According to Boltzmann equation in r2SCAN+rVV10, KNaTiO3 (C2/c) has an off-diagonal share of the lattice thermal conductivity at 300 K from r2SCAN Boltzmann transport of 9.00 %, a r2SCAN+rVV10 anisotropy ratio (max/min) of the lattice thermal conductivity at 300 K of 2.02, a lattice thermal conductivity along the least conductive direction at 300 K (dispersion-corrected r2SCAN) of 3.28 W m⁻¹ K⁻¹, a mean relative phonon linewidth at 300 K (dispersion-corrected r2SCAN) of 2.8 % and an average lattice thermal conductivity at 300 K from the Boltzmann transport equation with r2SCAN of 4.42 W m⁻¹ K⁻¹. According to r2SCANh, Nb7LiO12 (P21/c) has a volume per atom of 12.6 Å³ per atom. According to HSE06+D3, kesterite ZnCu2SiS4 has a computed bandgap of 3.19 eV. Measurements on ZnCu2SiS4 (orthorhombic, wurtzite-derived, Pmn21) find a band gap of 3.25 eV. At the r²SCAN level, Mo2Si (Fddd) shows a Δω = ω(compressed) − ω_0 of the highest Raman-active mode at 1% linear compression of 25.6 cm-1. According to r2SCAN+rVV10, AlLiSe2 (I-42d) has a B_0 of 42 GPa. At the AMSET without the carriers' screening of phonons (r2SCAN's bands fitted to HSE06's, with spin-orbit coupling) level, CsLaZnTe3 (Cmcm) shows an AMSET hole drift mobility at T = 900 K of 3 cm2/V·s, a maximum p-type power factor at 900 K from AMSET of 3.0 μW/(cm K²), an AMSET thermopower at 900 K for 10¹⁹ cm⁻³ hole doping of 449 μV K⁻¹, a dimensionless figure of merit at 900 K, optimized over hole concentration, for an assumed phonon thermal conductivity of 0.24, a second-best-axis μ_p at 900 K computed with AMSET of 1 cm2/V·s and an inverse hole lifetime due to polar phonons in the impurity-free crystal at 900 K of 611.2 per ps. According to r²SCAN, C15 Rh2La (Fd-3m) has a calculated density of 10.19 g/cm³, an E_hull (compound itself excluded from the hull) of -91 meV atom⁻¹ and a Fermi-level density of states of 0.41 per eV per atom. According to Boltzmann equation in the hybrid HSE06, Ni2SiO4 (Fd-3m) has a relative coherence contribution to the lattice thermal conductivity at 300 K (BTE, HSE06) of 1.62 % and an average fractional linewidth Γ/ω at T = 300 K from the HSE06 phonon BTE of 1.00 %. At the r2SCAN+rVV10 level, the (210) surface of InBi (Fm-3m) shows a work function φ of 4.16 eV. According to r²SCAN, a (0001)-oriented Ta5Ge3B surface (P63/mcm) has a surface energy of 2.16 J/m2. At the r²SCAN level, Mg5Pr4Ge6 (Cmc21) (remark: without scattering by electrons; metallic, and in good metals electrons carry most of the heat; the lattice part leaves out scattering by electrons, so may be too high) shows a r2SCAN-BTE κ_l ∥ a at 300 K of 3.65 W m⁻¹ K⁻¹, a b-axis κ_l at T = 300 K obtained by solving the BTE with the r²SCAN functional of 2.19 W m⁻¹ K⁻¹, a lattice thermal conductivity along [001] at 300 K obtained by solving the BTE with r2SCAN force constants of 2.17 W m⁻¹ K⁻¹, a Tr(κ_L)/3 of the isotopically pure material at 300 K (BTE, r2SCAN functional) of 2.71 W m⁻¹ K⁻¹ and a r2SCAN-BTE phonon thermal conductivity at 300 K, maximised over all directions of 3.65 W m⁻¹ K⁻¹. According to Meep, on r2SCAN, RuCr2 (I4/mmm) has a dense-line contrast of the mask of 91.4 % and a mask-induced best-focus difference between two pitches of 13.9 nm. According to linear response in r2SCAN, Ho4BS3 (Cmmm) has a dimensionless e-ph coupling constant of 0.26. According to r²SCAN, a (041)-oriented In2NiCa surface (Cmcm) (no spin) has a surface energy of 0.92 J/m2. According to Meep, on r2SCAN+U with the gap of HSE06, La2ZnNiO6 (P21/c) has an ER of the wire-grid polarizer (WGP) at 365 nm of 24.9 dB and a transmission of the wire grid at 365 nm of 65 %. At the Boltzmann equation in r2SCAN level, CuErO2 (R-3m) shows an off-diagonal share of the lattice thermal conductivity at 300 K from r2SCAN Boltzmann transport of 0.49 %, a ratio of largest to smallest principal lattice thermal conductivity at 300 K from the phonon Boltzmann equation at the r²SCAN level of 1.10, a lowest principal lattice thermal conductivity at 300 K from the phonon Boltzmann equation with r2SCAN force constants of 19.17 W m⁻¹ K⁻¹, a mean fractional phonon linewidth at T = 300 K from r²SCAN Boltzmann transport calculations of 1.55 % and a directionally averaged lattice contribution to the thermal conductivity at 300 K (DFT, r2SCAN) of 19.8 W m⁻¹ K⁻¹. According to HSE06, CoAs2 (P21/c) has a computed smallest direct gap of 0.39 eV. Measurements on it find a band gap of 0.35 eV (thermal gap, approximate). According to r²SCAN, Ga2MgN2 (R-3m) has a r2SCAN-BTE phonon thermal conductivity at 300 K, maximised over all directions of 23.09 W m⁻¹ K⁻¹. According to r²SCAN, a (102)-oriented chalcopyrite SnMgAs2 surface (I-42d) has a surface energy of 0.68 J/m2. At the r²SCAN level, Cd2Na3Cl7 (Cmc21) shows a heat of formation of -1.72 eV atom⁻¹. At the r2SCANh, of the electrons alone, at long wavelengths level, ZrMg2O4 (P4122) shows a birefringence of 0.003 and a refractive index n of 1.823. At the r2SCANh level, Sr2Ta2O7 (Cmcm) shows a volume per atom of 13.9 Å³ per atom. In experiments on Sr2Ta2O7 (Cmc21), the volume is 13.84 Å³/atom (diffraction). At the B3LYP, of the electrons alone, at long wavelengths level, GaMg2CuS4 (Pmn21) shows a birefringence of 0.051 and a refractive index n of 2.166. At the a photodiode's simulation (drift-diffusion, with HSE06's gap and AMSET on r2SCAN's bands) level, Bi4Se3S3 (Pmc21) shows a photodiode f_3dB of 5.06 GHz, a bandwidth × quantum efficiency of 5.06 GHz, a saturation photocurrent per unit area of 2519.8 A/cm² and a quantum efficiency η at λ = 430 nm of 100 %.